At the DFT-HSE06 level, hexagonal BiAuCa (P63mc) shows an electronic DOS in a window of about ±0.4 eV centered on the Fermi energy of 0.106 states/eV per atom.

At the DFT-PBEsol level, tetragonal PbAlAg2La (I4mm) ((3,3) superlattice) shows a V/N of 23.1 Å³ per atom.

At the AM05 level, orthorhombic TaHfSi (Pnma) shows an electronic DOS in a window of about ±0.4 eV centered on the Fermi energy of 0.545 states/eV per atom.

According to MACE-MPA-0+D3(BJ) (machine-learned potential), monoclinic AgCuO3 (C2) ((1,1) superlattice) has a VRH shear modulus G of 32.01 GPa, a modulus of elasticity (Hill average) of 84.68 GPa, a highest phonon frequency at q = 0 for the cell used in the calculation of 516.0 cm⁻¹, a Poisson's ratio (Voigt–Reuss–Hill average) of 0.323, an aggregate compressional wave velocity VP of 4.394 km/s and a vt (polycrystal) of 2.248 km/s.

As measured, MgB2 (P6/mmm) has a density of 2.62 g/cm³ (AlB2 type, powder, directly measured) and a = 3.086, c = 3.528 Å (powder XRD). At the DFT-r2SCAN level, AlB2-type magnesium diboride (P6/mmm) shows a density of 2.665 g/cm³, an average distance from each atom to its closest neighbor of 2.013 Å, an a-axis lattice constant of 3.071 Å, a unit cell dimension c of 3.505 Å and an avg. distance from Mg to its 12 NNs of 2.493 Å.

At the optB86b-vdW level, orthorhombic Ti2SiGe (Pmc21) ((1,1) superlattice) (remark: doubtful: it includes the strain energy of another functional's geometry) shows a ΔEf of -0.68 eV/atom.

According to DFT-HSE06, CsKBa2Sb2 (P-3m1) (1 + 1 superlattice) has a VRH shear modulus G of 14.00 GPa, a modulus of elasticity (Hill average) of 34.60 GPa, a Poisson's ratio (Voigt–Reuss–Hill average) of 0.235, an aggregate compressional wave velocity VP of 2.944 km/s, a vt (polycrystal) of 1.732 km/s and a θD from the mean sound velocity of 165.8 K.

When ScN (Fm-3m) is measured, the formation enthalpy is -75 kcal/mol (298 K). At the vdW-DF-cx level, rock-salt ScN (Fm-3m) shows a ΔEf of -2.41 eV/atom.